- Lu2Pd2In (P4/mbm): LDA (VWN) (remark: doubtful) DOS within ~0.2 eV of E_F 0.567 states/eV per atom
- (110) PaSO surface (F-43m, No. 216), film thickness 6.3 Å: r2SCAN meta-GGA DOS within ~0.2 eV of E_F 2.056 states/eV per atom
- BiInSb2Te6 (Cm, No. 8): DFT-LDA (remark: doubtful) DOS within ~0.2 eV of E_F 0.100 states/eV per atom
- (010) AgAu2 surface (Immm, No. 71), film thickness 6.1 Å: PBE+D3(BJ) DOS within ~0.2 eV of E_F 0.282 states/eV per atom
- Si2CGe (R3m, No. 160): GGA-PBE DOS within ~0.2 eV of E_F 0.225 states/eV per atom, Fermi-surface average of v_F 6.762 10⁵ m/s
- (100) Hf3NbN4 surface (C2/m, No. 12), film thickness 15.5 Å: rVV10 DOS within ~0.2 eV of E_F 0.425 states/eV per atom
- LaScTe, (100) film, roughly 9 angstroms thick, using the ordered phase's crystallographic axes, outermost scandium atoms replaced by tungsten: GGA-PBE DOS within ~0.2 eV of E_F 0.718 states/eV per atom
- fcc cobalt: WC DOS within ~0.2 eV of E_F 1.137 states/eV per atom, Fermi-surface average of v_F 3.758 10⁵ m/s, near-E_F spin polarization -72.73 %, maximum site-projected spin moment 1.643 Bohr magnetons; vs observed: Co (cubic close-packed (fcc), nanocrystalline, Fm-3m): ordered moment = 1.8 μB (film, 21.6 nm, for Co, 300 K, SQUID magnetometry)
- (100) Co2NiSi6 surface (I4/mmm, No. 139), film thickness 5.6 Å: GGA-PBEsol DOS within ~0.2 eV of E_F 0.504 states/eV per atom
- (001) Ni3Sn4 surface (C2/m, No. 12), film thickness 15.3 Å: PW91 DOS within ~0.2 eV of E_F 0.556 states/eV per atom
- NbSnS4 (P2/m, No. 10), sheet, 1 monolayer: PBE+D3(BJ) DOS within ~0.2 eV of E_F 0.461 states/eV per atom
- CoNi2Cu (Pmm2): GGA-PBEsol DOS within ~0.2 eV of E_F 1.133 states/eV per atom, Fermi-surface average of v_F 2.485 10⁵ m/s, near-E_F spin polarization -69.50 %, maximum site-projected spin moment 1.669 Bohr magnetons